In2GaAlS6 (R3) by PBE => hole conductivity effective mass (directional harmonic mean) 0.658 m_e
WMoS2Se2 (P-6m2) by PBE0 => calculated band gap Eg 1.74 eV [experiment: WMoS2Se2 (alloy, P63/mmc): optical gap = 1.74 eV (nanostructure, UV-Vis absorbance)]
SbP, atomically thin sheet, ε_biax = +1.5% in plane by PET-OMat-S (machine-learned potential) => strain energy per atom 3.329 meV/atom, average in-plane stress (tensile positive) 0.715 N/m
orthorhombic NaCdSb (Pnma, no. 62), (100) plane strained biaxially by -1.2% by PBEsol => V/N 25.9 Å³ per atom
Sn5Si (P-3m1) by PBE => V/N 34.1 Å³ per atom
tetragonal LiAuRe2O8 (I-4, no. 82) by r²SCAN => formation energy per atom -1.51 eV/atom
monoclinic LaScTa2O8 (Cm, no. 8), (001) plane strained biaxially by -1.5% by PBEsol => longest Ta–neighbour distance in the first coordination sphere 2.157 Å, perpendicular strain ε⊥ along the (001) normal 1.012 %
tetragonal Pb3ZrHf2O9 (P4/mmm, no. 123) by HSE06@PBE => calculated band gap Eg 3.50 eV
trigonal AgCuAl (P3m1, no. 156), [1-100]–[11-20] shear strain: +4.5% by PBEsol => mean nearest-neighbour distance 2.583 Å, distance from copper to the closest atom in its first coordination shell 2.520 Å, longest Cu–neighbour distance in the first coordination sphere 2.863 Å
rock salt LaSb (Fm-3m, no. 225), (001) plane strained biaxially by +2% by PBEsol => V/N 34.7 Å³ per atom [experiment: unstrained LaSb (Fm-3m): volume = 34.17 Å³/atom (diffraction)]
InAlO3 (R32), -2.25% biaxial strain in the (11-20) plane, other dimensions held by HSE06@PBE => calculated band gap Eg 4.22 eV
ordered Sn0.5Ge0.5S2, atomically thin sheet by PBE => IP 6.47 eV
rhombohedral ordered AlAs0.5Sb0.5 (R3m, no. 160), (0001) plane strained biaxially by -0.75% by PBE+D3 => minimum optical phonon frequency ω_min at the Γ point (imaginary modes negative) 59.80 cm⁻¹
rhombohedral RuFe3Sn4 (R3, no. 146) by r²SCAN => calculated band gap Eg 0.00 eV
CsMnI3 (P63/mmc) by r²SCAN => hole conductivity effective mass (directional harmonic mean) 1.687 m_e, largest local spin magnetic moment μ_spin 4.460 Bohr magnetons [experiment: ordered moment = 3.7 μB (powder, for Mn, neutron diffraction)]
Li2CdSnS4 (I-42m) by PBEsol+D3 => formation energy per atom -0.98 eV/atom
monoclinic ScInSiGeO7 (C2, no. 5), C2-type order, 100% pairs of dissimilar atoms by SevenNet-l3i5 (machine-learned potential) => V/N 12.6 Å³ per atom
CoNiTe2 (P-3m1) by LDA => DOS near EF (about ±0.2 eV) 0.737 states/eV per atom, average electron speed at the Fermi level 3.532 10⁵ m/s
wurtzite GaAs (P63mc), -1.5% biaxial strain in the (0001) plane by RPBE => V/N 23.8 Å³ per atom [experiment: unstrained GaAs (F-43m): volume = 22.59 Å³/atom (diffraction)]
rutile TiO2 (P42/mnm), -2% biaxial strain in the (001) plane by Buckingham (force field) => minimum optical phonon frequency ω_min at the Γ point (imaginary modes negative) 102.8 cm⁻¹
trigonal Sn3Se2Te (P-3m1, no. 164) by rSCAN (remark: without LO-TO splitting) => highest optical phonon frequency at Γ 151 cm⁻¹
SnBiSbSe4, atomically thin sheet by PBE (remark: doubtful) => electron affinity 4.97 eV
orthorhombic SnGeSi4 (C222, no. 21) by PBEsol => energy relative to the Imm2 ordering -0.300 meV/atom
monoclinic In7P6As (Cm, no. 8) by PBEsol => bulk modulus B 65 GPa
Cd3ZnS4 (P-43m), at 4.5 GPa by PBEsol0 => calculated smallest direct gap 3.007 eV
rock salt TaC by r²SCAN => DOS near EF (about ±0.2 eV) 0.309 states/eV per atom, average electron speed at the Fermi level 9.842 10⁵ m/s
orthorhombic CaHfCo5Ni5 (Cmm2, no. 35), under uniaxial strain of -3.6% in the [010] direction by LDA => DOS near EF (about ±0.4 eV) 1.368 states/eV per atom, spin polarization near the Fermi level -42.80 %, largest local spin magnetic moment μ_spin 1.317 Bohr magnetons, strain energy per atom 11.58 meV/atom, longitudinal stress in uniaxial tension (+) or compression (−) -7.984 GPa
tetragonal CaNi2Ge2 (I4/mmm, no. 139) by PBE => DOS near EF (about ±0.2 eV) 0.635 states/eV per atom
RuNiCu (P3m1) by PBE => DOS near EF (about ±0.2 eV) 1.216 states/eV per atom, average electron speed at the Fermi level 2.912 10⁵ m/s
Fe3Cu5 (Pmm2) by EAM (force field) => minimum optical phonon frequency ω_min at the Γ point (imaginary modes negative) 90.32 cm⁻¹
trigonal PbGeC2 (P3m1, no. 156) by PBEsol => V/N 14.9 Å³ per atom
trigonal Al3NPAs (P3m1, no. 156), +2% (0001) biaxial strain, out-of-plane dimension fixed by MACE-MPA-0 (machine-learned potential) (remark: without LO-TO splitting) => highest optical phonon frequency at Γ 640 cm⁻¹